Computed values

| Formula | Symmetry | Case | Theory | Remark | Result | expt. |
|---|---|---|---|---|---|---|
| Ge3N4 | I-43d, #220 | biaxially strained by -0.75% in the (111) plane | DFT (PBEsol) | - | calculated band gap 1.99 eV | - |
| Al3Cu3Pt2 | P-6m2, #187 | - | DFT (PBE) | - | formation energy -0.45 eV/atom | - |
| CrHfN2 | P3m1, #156 | lattice fixed to that of HfWN2 | DFT (PBE) | - | net magnetic moment 0.65 μB/atom | - |
| GeLaLiP2 | Pmmm, #47 | - | r2SCAN meta-GGA | - | density of states within about 0.2 eV of the Fermi level 0.282 states/eV per atom | - |
| NiSn3P4 | I-42m | at 4 GPa | PET-OMat-S (machine-learned potential) | - | volume 22.3 Å³/atom | - |
| Sr3CrN3 | P63/m | at 5 GPa | DFT (PBE) | - | volume 18.3 Å³/atom | - |
| LiNaNb2O6 | R3, #146 | - | DFT (PBE) | - | lattice constant a 5.393 Å; lattice constant c 14.01 Å; density 4.402 g/cm³; mean distance to the nearest neighbour 1.960 Å; shortest distance from O to its first shell of neighbours 1.885 Å; longest distance from O to its first shell of neighbours 1.886 Å | - |
| Be2Os | P63/mmc, #194 | lattice fixed to that of Be2Fe | DFT (PBEsol) | - | density of states within about 0.4 eV of the Fermi level 0.421 states/eV per atom | - |
| In2NP | P-4m2, #115 | - | PET-OMAD-S (machine-learned potential) | - | bulk modulus 91 GPa | - |
| Al2CuPt | P2/m, #10 | - | EAM (force field) | doubtful: it relaxed to a cell whose proportions differ from the given one's by over 8% | lowest optical phonon at the zone centre (negative if imaginary) 97.05 cm⁻¹ | - |
| alpha-BeBr2 | - | - | PBE+D3(BJ) | - | volume 26.3 Å³/atom | volume 26.77 Å³/atom (diffraction) |
| AlInN4Sc2 | P4/mmm, #123 | uniaxial strain ∥ [001]: -0.5% | PET-OMAD-S (machine-learned potential) | - | volume 10.9 Å³/atom | - |
| Ge5N8Si | R-3m, #166 | - | HSE06@PBE | - | calculated band gap 3.40 eV | - |
| Mo2S2SeTe | P3m1, #156 | -3% (0001) biaxial strain, out-of-plane dimension fixed | HSE06 hybrid DFT | - | calculated smallest direct gap 1.631 eV | - |
| willemite-II Si3N4 | I-43d | -4.5% biaxial strain in the (110) plane, other dimensions held | DFT (PBEsol) | - | mean electron effective mass 0.57 m_e | Si3N4 (amorphous): electron mass 0.5 m_e (film, approximate value) |
| F6SiTl2 | Fm-3m, #225 | - | rev-vdW-DF2 | - | calculated smallest direct gap 4.824 eV | - |